With optB86b-vdW, we obtain for fcc Co an elastic constant C12 of 182.6 GPa, an elastic constant C44 of 153.3 GPa and a largest spin moment on one atom of 1.611 μB. Measurements on it find a C12 of 160 GPa (298 K) and a C44 of 92 GPa (298 K). Measurements on Co (cubic close-packed (fcc), nanocrystalline, Fm-3m) find an ordered moment of 1.8 μB (film, 21.6 nm, for Co, 300 K, SQUID magnetometry).